DFT results

Fe₆ZrGe₆ [#191] by r²SCAN → maximum local moment m_max 2.54 μ_B, μ_0M 0.00 T, abs(P(E_F)) 0.00 %, magnetic energy difference ΔE = E_other − E_FM (lowest-energy other order) -33 meV per magnetic atom [observed: ordered moment = 1.96 μB (for Fe, 2 K, powder neutron diffraction)]